{"compound": "zinc-blende InP", "space_group": "F-43m", "system": "(110) surface, 6.2 Å film", "method": "GGA-PBEsol", "electron affinity [eV]": 4.70, "measured": "electron affinity = 4.4 eV ((110) face, derived from the photoelectric threshold)"}
{"compound": "Al2InN3", "space_group": "Cm", "system": "neutral vacancy on the Al sublattice (site 2 of 4), simulation box of 36 atoms", "method": "GGA-PBE", "theoretical widest gap near the Fermi level [eV]": 1.105, "theoretical gap between filled and empty levels [eV]": 0.211}
{"compound": "O2Si", "space_group": "P6_222", "method": "r²SCAN", "formation energy [eV/atom]": -3.01, "measured": "O2Si (P3121): formation enthalpy = -910.9 kJ/mol (298 K, Kubaschewski thermochemical tables)"}
{"compound": "ZrTa4C5", "space_group": "Immm", "system": "(010) surface, 9.0 Å film", "method": "GGA-PBE", "surface energy [J/m2]": 1.46}
{"compound": "Ge3Si2Sn(010) slab", "space_group": "Cm", "system": "H-passivated thin film, t = 8.1 Å", "method": "HSE", "theoretical band gap [eV]": 1.83}
{"compound": "4H-CSi(10-10) slab", "system": "H-passivated thin film, t = 5.3 Å", "method": "GGA-PBEsol", "ionization energy [eV]": 5.08}
{"compound": "rock-salt CaSe(110) slab", "space_group": "Fm-3m", "system": "12.5 Å thick film", "method": "MS2", "electron affinity [eV]": 2.23, "measured": "CaSe (Fm-3m): electron affinity = 2.32 eV (temperature dependence of conductivity and thermionic emission)"}
{"compound": "Ge2MgO6Zn", "space_group": "Cm", "method": "mBJ", "mean electron effective mass [m_e]": 0.42}
{"compound": "AlCsO2", "space_group": "Fd-3m", "method": "LDA", "lattice constant a [Å]": 8.059, "measured": "a = 8.098 Å (diffraction)"}
{"compound": "fluorite CaF2(111) slab", "system": "6.3 Å thick film", "method": "GGA-PBEsol", "surface energy [J/m2]": 0.41, "measured": "surface energy = 0.45 J/m² ((111) face, 298 K)"}
{"compound": "TaCo2Al", "space_group": "P4/mmm", "system": "(110) surface, 3.9 Å film", "method": "r²SCAN", "work function [eV]": 4.40}
{"compound": "S3Se3Sn2V", "space_group": "Cm", "system": "isolated sheet, thickness of 2 layers", "method": "PBE+D3(BJ)", "density of states within about 0.2 eV of the Fermi level [states/eV per atom]": 0.334, "spin polarisation near the Fermi level [%]": 33.82, "largest spin moment on one atom [μB]": 0.800}
{"compound": "SnO2", "system": "(001) film, about 8 Å thick", "method": "RPBE", "electron affinity [eV]": 5.80}
{"compound": "CNb2(10-10) slab", "space_group": "P-3m1", "system": "13.6 Å thick film", "method": "GGA-PBE", "density of states within about 0.2 eV of the Fermi level [states/eV per atom]": 0.655}
{"compound": "zinc-blende AsGa(110) slab", "system": "22.4 Å thick film", "method": "MACE-MPA-0 (machine-learned potential)", "surface energy [J/m2]": 0.57, "measured": "surface energy = 0.76 J/m² ((110) face, fracture surface energy)"}
{"compound": "HfSi8Ti7", "space_group": "Pm", "system": "neutral H at an interstitial site, simulation box of 32 atoms", "method": "PW91", "density of states within about 0.4 eV of the Fermi level [states/eV per atom]": 0.395}
{"compound": "roquesite (CuInS2)", "system": "Ag substitutional on Cu, 1 of 8 replaced", "method": "RPBE", "remark": "doubtful: it includes the strain energy of another functional's geometry", "substitution energy [eV]": 0.25}
{"compound": "NiSi2Ti(100) slab", "space_group": "Pmn2_1", "system": "9.5 Å thick film", "method": "revPBE", "work function [eV]": 4.19}
{"compound": "S4SnTi", "space_group": "P-3m1", "system": "As substitutional on S (next to 3 Ti), -1.2% biaxial strain in the (0001) plane, 1/16 doping", "method": "PET-OMat-S+D3(BJ) (machine-learned potential)", "substitution energy [eV]": 2.15}
{"compound": "Se4SnTi", "system": "Bi substitutional on Se (next to 1 Sn and 2 Ti) in a sheet, 12.5% Bi-doped", "method": "GGA-PBE", "density of states within about 0.4 eV of the Fermi level [states/eV per atom]": 0.284}
{"compound": "CGe2Si", "space_group": "P-4m2", "system": "Ga substitutional on Si, 1 of 8 replaced", "method": "GGA-PBE", "substitution energy [eV]": 0.45}
{"compound": "B2Ru(100) slab", "space_group": "Pmmn", "system": "7.1 Å thick film", "method": "PW91", "remark": "doubtful: it includes the strain energy of another functional's geometry", "surface energy [J/m2]": 2.57}
{"compound": "CsH6KRbSc", "space_group": "F-43m", "method": "MACE-MPA-0 (machine-learned potential)", "bulk modulus [GPa]": 18}
{"compound": "AsBr2RbSn2", "space_group": "P-6m2", "system": "Se substitutional on Br, 1 of 8 replaced", "method": "GGA-PBE", "remark": "doubtful", "net spin moment of the cell [μB]": 0.321, "largest spin moment on one atom [μB]": 0.021}